PBEsol run on rhombohedral ordered Hg₀.₄Zn₀.₆S₀.₈Se₀.₂ (space group R3m) finished: lowest optical phonon at the zone centre (negative if imaginary) = 20.63 cm⁻¹
LDA run on rhombohedral ordered In₀.₅Ga₀.₅P₀.₅Sb₀.₅ (space group R3m) finished: density of states within about 0.4 eV of the Fermi level = 0.157 states/eV per atom
LDA run on WMoO6 (space group Pmn21), sheet, 2 layers finished: electron affinity = 7.9 eV
WC run on beta1-NiZn, (110) surface, 9.4 Å thick film (remark: doubtful: it includes the strain energy of another functional's geometry) finished: surface energy = 1.9 J/m2
r²SCAN run on orthorhombic TaVO₅ (space group Pmn2₁) (remark: doubtful: it includes the strain energy of another functional's geometry) finished: formation energy = -2.7 eV/atom
PBEsol run on trigonal MgHgZnS₃ (space group P3m1), (11-20) surface, 6.0 Å thick film finished: surface energy = 0.5 J/m2
PBE+D3(BJ) run on monoclinic HfPtSe₃Te (space group Pm), freestanding sheet, 2-layer stack (remark: doubtful) finished: density of states within about 0.2 eV of the Fermi level = 0.151 states/eV per atom
HSEsol run on orthorhombic HfPdSi (space group Pnma) finished: calculated gap between filled and empty levels = 0.000 eV
revTPSS run on α-V₂O₅ (space group Pmmn), (010) surface, 17.5 Å thick film finished: ionization energy = 6.6 eV
PBEsol+D3 run on CsRbTl2Cl6 (space group F-43m) finished: calculated band gap = 0.9 eV
PBEsol run on orthorhombic MgScB₄ (space group Pmmm), copper dopant on a magnesium site, sublattice concentration 1/4 finished: lattice constant a = 3.092 Å, lattice constant b = 3.484 Å, lattice constant c = 5.286 Å, mean distance from the doped site to its 12 nearest neighbours = 2.482 Å, change in volume per atom = -1.562 %
r2SCAN+rVV10 run on rhombohedral ordered Ga₁.₅Al₀.₅O₃ (space group R3), germanium dopant on a gallium site (site 1 of 3), sublattice concentration 1/12 finished: substitution energy = 3.4 eV
r²SCAN run on trigonal Ga₂AlSb₃ (space group P3m1) finished: calculated smallest direct gap = 0.612 eV
PBE run on rhombohedral MoW₂N₃ (space group R32), neutral tungsten vacancy defect, supercell of 24 atoms finished: density of states within about 0.4 eV of the Fermi level = 0.451 states/eV per atom
r²SCAN run on monoclinic CoNiGeSi (space group P2₁), (100) surface, 9.0 Å thick film finished: work function = 4.6 eV
PBE run on orthorhombic ordered Cd₀.₅Zn₀.₅S₀.₅Se₀.₅ (space group Pmm2) finished: calculated band gap = 0.9 eV; vs observed: Cd0.5Zn0.5S0.5Se0.5 (wurtzite, P63mc): band gap = 2.45 eV (film, 300 K, optical transmission)